[r2SCAN+U] BeMn3O4 (P-43m): maximum local moment m_max = 3.98 μ_B, μ_0M_s = 0.00 T, energy of the lowest non-ferromagnetic order relative to the ferromagnetic state = -199 meV per magnetic atom
[r2SCAN+rVV10] MnCuP₂Se₆ (C2): maximum local moment m_max = 4.23 μ_B, μ_0M_s = 0.21 T, absolute DOS spin polarization at E_F = 100 %, energy of the lowest non-ferromagnetic order relative to the ferromagnetic state = 14 meV per magnetic atom
[r2SCAN+rVV10] FeKSb (P4/nmm): maximum local moment m_max = 3.12 μ_B, μ_0M_s = 0.00 T, energy of the lowest non-ferromagnetic order relative to the ferromagnetic state = -311 meV per magnetic atom
[r²SCAN] Fe2RuH6 (I4/mmm): maximum local moment m_max = 3.26 μ_B, μ_0M_s = 0.00 T, energy of the lowest non-ferromagnetic order relative to the ferromagnetic state = -161.2 meV per magnetic atom
[r²SCAN] La2Mn3O9 (P-3m1): maximum local moment m_max = 2.38 μ_B, μ_0M_s = 0.00 T, energy of the lowest non-ferromagnetic order relative to the ferromagnetic state = -107 meV per magnetic atom
[LDA] Mn₃SiC (I4/mcm): maximum local moment m_max = 0.79 μ_B, μ_0M_s = 0.23 T, absolute DOS spin polarization at E_F = 16 %
[r²SCAN] Mo₃Fe₂N₆ (P6₃22): maximum local moment m_max = 3.55 μ_B, μ_0M_s = 0.00 T, absolute DOS spin polarization at E_F = 0.0 %, energy of the lowest non-ferromagnetic order relative to the ferromagnetic state = -225 meV per magnetic atom
[r²SCAN] IrFe₆Ge (R3̄m): maximum local moment m_max = 2.96 μ_B, μ_0M_s = 1.96 T, absolute DOS spin polarization at E_F = 17 %, energy of the lowest non-ferromagnetic order relative to the ferromagnetic state = 189 meV per magnetic atom
[r²SCAN] TcPt3 (Pm-3m): maximum local moment m_max = 2.23 μ_B, μ_0M_s = 0.63 T, absolute DOS spin polarization at E_F = 43 %
[r²SCAN] Be₂Hf₅P (I4/mcm): maximum local moment m_max = 0.55 μ_B, μ_0M_s = 0.34 T, absolute DOS spin polarization at E_F = 29 %, energy of the lowest non-ferromagnetic order relative to the ferromagnetic state = 9 meV per magnetic atom
[GGA-PBE] IrUSi₃ (I4mm): maximum local moment m_max = 2.02 μ_B, μ_0M_s = 0.00 T, absolute DOS spin polarization at E_F = 0.0 %, energy of the lowest non-ferromagnetic order relative to the ferromagnetic state = -2 meV per magnetic atom [experimental value: saturation moment per atom 0.132 μB (single crystal, in a saturating field, along c, 2 K, magnetisation)]
[r2SCAN+rVV10] Mn₃Na₃SbP₂ (P4/nmm): maximum local moment m_max = 3.99 μ_B, μ_0M_s = 0.00 T, energy of the lowest non-ferromagnetic order relative to the ferromagnetic state = -468 meV per magnetic atom
[r²SCAN] Cu4CrSe4 (I-42m): maximum local moment m_max = 2.79 μ_B, μ_0M_s = 0.13 T, absolute DOS spin polarization at E_F = 98 %, energy of the lowest non-ferromagnetic order relative to the ferromagnetic state = 85 meV per magnetic atom
[r²SCAN] Sr3ZnRhO6 (R-3c) (remark: the magnetic order is undecided): maximum local moment m_max = 0.49 μ_B, μ_0M_s = 0.08 T, absolute DOS spin polarization at E_F = 100 % [experimental value: ordered moment 0.7 μB (for Rh, by neutron diffraction, on a powder)]
[r2SCAN+rVV10] FeCuK₂I₆ (P2₁/c): maximum local moment m_max = 3.75 μ_B, μ_0M_s = 0.00 T, energy of the lowest non-ferromagnetic order relative to the ferromagnetic state = -79 meV per magnetic atom
[r2SCAN+U] Co₂Sr₃O₆ (Imm2): maximum local moment m_max = 2.76 μ_B, μ_0M_s = 0.00 T, energy of the lowest non-ferromagnetic order relative to the ferromagnetic state = -225 meV per magnetic atom [experimental value: Co2Sr3O6 (R-3c): saturation moment per atom 0.4091 μB (powder, in a saturating field, SQUID magnetometry)]